First-principles data

compound & symmetry & system & method & remark & result & experimental value \\
\hline
ordered Si0.5Ge0.5 & Pmma, #51 & +3% biaxial strain parallel to (010) & GFN1-xTB (tight binding) & - & lowest zone-centre optic mode frequency (negative when imaginary) 91.39 cm^-1 & - \\
Pd (palladium) & - & - & DFT (r2SCAN) & - & c44 65.77 GPa; Poisson's ratio (Hill) 0.393; longitudinal wave velocity of the polycrystalline aggregate 4.538 km/s; S-wave velocity of the polycrystalline material 1.908 km/s; ΘD (elastic) 261.0 K & C44 = 71.37 GPa (single crystal, 293 K, ultrasonic), Poisson's ratio = 0.39 (polycrystal, 295 K), longitudinal speed of sound = 4.68 km/s (polycrystal), transverse speed of sound = 1.958 km/s (298 K, quasi-isotropic), Debye temperature = 273 K \\
CuCrHfSe4 & P2/m & - & SCAN & - & V/N 20.4 Å3/atom & - \\
ordered WS1.75Te0.25 & Cm, #8 & - & vdW-DF2 & - & computed minimum vertical band gap 1.568 eV & - \\
ordered Hf0.5Zr0.5O2 & P-4m2, #115 & under uniaxial strain of +2% in the [110] direction & DFT (PBEsol) & - & electron effective mass m* 0.82 mₑ & - \\
CaZn2As2 & P-3m1, #164 & - & HSE06@PBE & - & computed band gap 1.19 eV & - \\
RuBi2 & Pnnm, #58 & - & DFT (PBEsol) & - & incompressibility 106 GPa & - \\
ordered Zr0.25Ti0.75Si2 & Amm2, #38 & - & DFT-LDA & - & N(E) within ~0.4 eV of EF 0.299 states/eV per atom & - \\
LiTiWO5 & Amm2, #38 & under uniaxial strain of -0.75% in the [001] direction & DFT (PBEsol) & doubtful & N(E) within ~0.4 eV of EF 0.302 states/eV per atom & - \\
MgGaAlO4 & Imma, #74 & +1.5% biaxial strain parallel to (001) & DFT (PBEsol) & - & unit-cell parameter a 5.867 angstrom; unit cell dimension b 5.946 angstrom; c lattice constant 8.109 angstrom; crystallographic density Dx 4.344 g/cm^3; avg. NN distance rNN 1.943 angstrom; shortest Al–neighbor distance in the first coordination shell 1.913 angstrom & - \\
cubic Laves phase HfZn2 & - & - & DFT (PBEsol) & - & N(E) within ~0.2 eV of EF 1.165 states/eV per atom & - \\
MoSiC2 & P3m1, #156 & pressurized to 16 GPa & DFT (r2SCAN) & - & N(E) within ~0.2 eV of EF 0.406 states/eV per atom & - \\
LiMnAs & P4/nmm, #129 & - & DFT (PBEsol) & - & V/N 16.8 Å3/atom & volume = 18.72 Å³/atom (diffraction) \\
HfSSe & - & sheet & RPBE & doubtful & valence band maximum below the vacuum level 5.79 eV & - \\
NaTiS2 & R-3m & - & DFT (PBEsol) & - & V/N 17.5 Å3/atom & volume = 17.87 Å³/atom (diffraction) \\
ordered Ga0.75Al0.25P0.875As0.125 & P3m1, #156 & - & rSCAN & doubtful: it includes the strain energy of another functional's geometry & heat of formation -0.55 eV/atom & - \\
β-trisilicon tetranitride & - & - & MACE-MPA-0+D3(BJ) (machine-learned potential) & - & V/N 10.4 Å3/atom & volume = 10.39 Å³/atom (150 K, diffraction) \\
GaAl2 & P-3m1, #164 & sheared by +1.5% between the [1-100] and [0001] axes & DFT (PBEsol) & - & N(E) within ~0.2 eV of EF 0.384 states/eV per atom; strain energy 0.211 meV per atom; shear stress 0.202 GPa & - \\
MgZnGeSb2 & P-6m2, #187 & - & DFT-LDA & - & N(E) within ~0.2 eV of EF 0.378 states/eV per atom & - \\
Au3InSn4 & P-3m1, #164 & -1.5% biaxial strain parallel to (11-20) & DFT (PBEsol) & - & unit-cell parameter a 4.349 angstrom; c lattice constant 22.93 angstrom; crystallographic density Dx 10.27 g/cm^3; avg. NN distance rNN 2.818 angstrom; shortest Sn–neighbor distance in the first coordination shell 2.784 angstrom; maximum first-shell Sn–neighbour separation r_max 3.549 angstrom & - \\
cubic caesium lead fluoride & Pm-3m, #221 & +2% biaxial (001) strain at constant perpendicular cell length & DFT-LDA & - & computed band gap 2.37 eV & - \\
Ge5Si7 & P3m1 & - & PW91 & - & V/N 22.1 Å3/atom & - \\
Bi2O3 (bismuth sesquioxide) & Fd-3m, #227 & - & r2SCAN+D3(BJ) & - & computed band gap 2.95 eV & Bi2O3 (phase not stated): band gap = 2.8 eV (n-type electrode) \\
LiAg2Ga & Fm-3m, #225 & in the unit cell of LiAg2Al & PBE+D3 & - & lowest zone-centre optic mode frequency (negative when imaginary) 105.7 cm^-1 & - \\